compound, space group, system, method, remark, result, expt.
Mg2Y3Al, P-3m1, "substitutional cadmium on the magnesium site, 1 in 12", r2SCAN, -, a-axis length 5.270 angstrom; c 6.467 angstrom; average distance from the dopant site to its 14 nearest neighbors 3.449 angstrom; atomic volume change ΔΩ/Ω0 -0.293 %, -
RuIr2Co, P4/mmm, -, PBEsol+DMFT, -, largest paramagnetic-state d-shell local moment at long times 0.525 μB; instantaneous d-shell moment (maximum over sites) 1.579 μB; quasiparticle mass enhancement 1/Z 1.419, -
Ca3Mg2Ag, P4/mmm, -, HSE06, doubtful: it includes the strain energy of another functional's geometry, enthalpy of formation -0.12 eV atom⁻¹, -
CoAu5In2, Pm, -, PBEsol, -, volume 17.1 Å³/atom, -
RbCa2Cl5, Immm, "(100) surface, 6.3 Å film", HSE06, -, calculated band-gap energy 5.17 eV, -
Ti2WRh, -, "thin film exposing the (110) face, about 9 Å thick", HSE06, -, DOS near EF (about ±0.2 eV) 0.709 states/eV per atom, -
Co2PtNi3(0 1 0), Amm2, 6.4 Å film, HSEsol, "doubtful: the run may have ended in a false, metastable or unconverged electronic or spin state", work function 4.48 eV, -
Ca2LaYGa4Ge4, C2/m, -, r2SCAN, -, "volumetric mass density 5.341 g/cc; average nearest-neighbour interatomic distance 2.681 angstrom; a-axis length 19.75 angstrom; b lattice parameter 4.140 angstrom; c 7.151 angstrom; ∠(a, c) of the conventional cell 111.1 °", -
As4O2Se3S, Cm, -, r²SCAN+D3(BJ), -, CBM effective mass 0.37 m0, -
NiBi2F8, -, "neutral missing fluorine atom (next to 1 Ni) in a sheet, 33-atom cell", r²SCAN+rVV10, -, total magnetic moment per cell 5 μB; maximum atom-resolved spin moment 1.748 μB, -
Ca5Cu2In, Fmmm, "substitutional gallium on the indium site, 1 in 4", HSE06, -, DOS near EF (about ±0.4 eV) 0.517 states/eV per atom, -
CuGeAsS, R3m, -, r2SCAN, -, enthalpy of formation -0.28 eV atom⁻¹, -
CsKMg2Sb2, P4mm, -, mBJ, -, calculated band-gap energy 1.68 eV, -
Ta3MnRu2(1 1 0), P4/mmm, 6.4 Å film, r2SCAN, -, DOS near EF (about ±0.2 eV) 0.768 states/eV per atom, -
MgSnP(10-11), R-3m, 7.6 Å film, rVV10, doubtful: it includes the strain energy of another functional's geometry, E_surf 0.65 J/m^2, -
YAu8Al2(1 1 0), C2/m, 4.0 Å film, HSE06, -, work function 4.45 eV, -
ScRhGe, Pnma, -, PBEsol+DMFT, -, largest paramagnetic-state d-shell local moment at long times 0.007 μB; instantaneous d-shell moment (maximum over sites) 1.192 μB; quasiparticle mass enhancement 1/Z 1.034, -
PrCd2, P6/mmm, -, r2SCAN, doubtful: it relaxed to a cell whose proportions differ from the given one's by over 8%, DOS near EF (about ±0.2 eV) 1.300 states/eV per atom; avg. Fermi velocity vF 2.242 10⁵ m/s; spin polarisation near the Fermi level 70.08 %; maximum atom-resolved spin moment 2.275 μB, -
Y3PdIn5, P-62m, -, HSE06, -, DOS near EF (about ±0.4 eV) 0.249 states/eV per atom, -
Au4Cu2Zn3(0 0 1), C2/m, 5.9 Å film, BEEF-vdW, -, work function 4.85 eV, -
SrHfO3, Pnma, "S substituting for O (site 1 of 2), 1 in 24", HSE06, -, calculated largest energy gap near the Fermi level 5.144 eV; calculated energy gap between occupied and unoccupied states 5.144 eV, "SrHfO3 (Pnma): band gap 6.1 eV (film, spectroscopic ellipsometry)"
In2GaAlSe6, C2/c, -, r2SCAN, -, calculated Eg^dir 1.039 eV, -
Ba2CaRuO6(1 1 0), Fm-3m, 5.9 Å film, r2SCAN, not the ground state, E_vac − E_VBM 4.12 eV, -
Mg6Pd2Zn(11-20), P-3m1, 4.6 Å film, r2SCAN, -, work function 3.54 eV, -